First-principles data

[r2SCAN+rVV10] BiSb3Zn2 (space group P4_1), temperature: 300: largest principal value of the r2SCAN BTE lattice thermal conductivity tensor at 300 K = 4.64 W/m-K, average LTC at 300 K excluding isotope scattering, from r2SCAN Boltzmann transport calculations = 4.31 W/m-K, 4-phonon to total scattering rate ratio for heat-carrying modes (phonon BTE, r2SCAN, 300 K) = 9.8 %, phonon mean free path at 50% cumulative lattice thermal conductivity at 300 K (BTE, r2SCAN) = 205.5 nm, r2SCAN-BTE κl ∥ a at 300 K = 4.64 W/m-K, κL along b at 300 K (r2SCAN, phonon BTE) = 4.64 W/m-K
[DFT-r2SCAN] Au4Ga30PtY5 (space group P4/m): total magnetic moment per atom = 0.0 μ_B/atom
[r2SCAN with the gap of G₀W₀@r2SCAN, with independent particles] O7Ti2Tl2 (space group P2_12_12_1), gap: G0W0, wavelength: 248, period: 100, width: 30, height: 150: n_film(248 nm) = 2.61, extinction coefficient k of the film at 248 nm = 1.61
[r2SCAN+U] copper titanate (space group Cm): crystal density = 5.22 g cm⁻³, signed distance to the hull of all other phases (positive above) = 86 meV/atom
[DFT-r2SCAN] BiHgMg2Na7O12Te (space group P2): shear modulus = 51 GPa, Young's modulus = 129 GPa
[DFT-HSE06] BaO9Pb2Rb2U (space group P-3c1): computed energy gap = 2.0 eV
[r2SCAN+U] alpha-copper pyrovanadate: atomic volume = 13 A^3/atom; vs expt.: volume 12.67 Å³/atom (diffraction)
[Ziman's formula (on r2SCAN's electron-phonon coupling, with PBEsol's spin-orbit correction)] Hf3BeB5 (space group P-62m), spin-orbit: if heavy: phonon-limited (1/ρ)(dρ/dT) at T = 300 K = 0.484 % per K
[the bands' velocities (r2SCAN, with PBEsol's spin-orbit correction)] Sc3P2Te (space group P-3m1), spin-orbit: if heavy: unscreened plasma frequency ωp from the r²SCAN functional = 3.28 eV
[PBE0] ZnFeO2 (space group P-4m2): computed energy gap = 1.6 eV
[Meep, on r2SCAN+U] O3Ti2Zr (space group P-62m): wire-grid polarizer extinction ratio at 365 nm = 22.1 dB, wire-grid transmittance T at λ = 365 nm = 65 %
[DFT-r2SCAN] NaBa2CoN2 (space group P42/mnm): computed energy gap = 0.2 eV
[r2SCAN+rVV10] (021)-oriented AgBa3Bi2HgK surface (space group Pmm2): surface energy σ = 0.5 J m-2
[r2SCAN, quasi-harmonic to first order] HfB2O5 (space group P21/c): r2SCAN-calculated average linear thermal expansivity at T = 300 K = 4.4 10⁻⁶/K, linear thermal expansivity α averaged from 300 K to 1000 K using the r2SCAN meta-GGA = 6.1 10⁻⁶/K, thermodynamic Gruneisen parameter γth at T = 300 K from the r2SCAN meta-GGA = 1.13, isochoric temperature derivative of pressure at 300 K from r2SCAN = 3.03 MPa/K
[r2SCAN+rVV10] BiIn2Te4 (space group I4/m) (remark: without LO-TO splitting): highest optical phonon frequency at Γ = 193 1/cm
[DFT-PBEsol] Be2Si (space group Fm-3m): bulk modulus B0 = 101 GPa